Calculated properties

formula, space group, case, theory, mean atomic volume [A^3/atom], experiment
Al3Ni2La, #191, -, PET-OMAD-S (machine-learned potential), 16.5, Al3Ni2La (Cmcm): volume 17.06 Å³/atom (diffraction)
Si3Ge2Sn, #119, -, LDA, 22.8, -
CuPtMg4, #97, -, LDA, 17.5, -
B19 IrMo, #51, uniaxial strain ε = -2% along [001], r2SCAN+SOC, 14.6, unstrained IrMo (Pmma): volume 14.64 Å³/atom (diffraction)
Ca4MgTe5, Immm, -1% biaxial strain in the (001) plane, PBEsol, 29.7, -
Ta2P, #189, -, PET-OMat-S (machine-learned potential), 15.8, -
OsFrF6, #166, -, HSE03, 20.8, -
Al3P2As, #44, -0.8% (001) biaxial strain, PET-OMAD-S (machine-learned potential), 21.1, -
Mo2V2SSe7, #156, -, rVV10, 20.8, -
BaAgZn2Ga, Imm2, -, PBEsol, 21.8, -
Ru6ZrSi4, #187, -, HSE06, 13.9, -
ScCuGe, P-62m, -, r2SCAN+rVV10, 16.1, -
chalcopyrite zinc germanium arsenide, #122, uniaxial strain ε = -2% along [100], PBEsol+D3(BJ), 21.6, unstrained ZnGeAs2 (I-42d): volume 22.40 Å³/atom (diffraction)
AlAg2NaF6, #225, -, PBEsol, 12.5, -
H4SnNCl3, #146, under 1.5 GPa, HSE06+D3, 18.0, -
VO2 (vanadium dioxide), #194, -, r2SCAN+D3(BJ), 10.3, VO2 (P21/c): volume 9.84 Å³/atom (diffraction)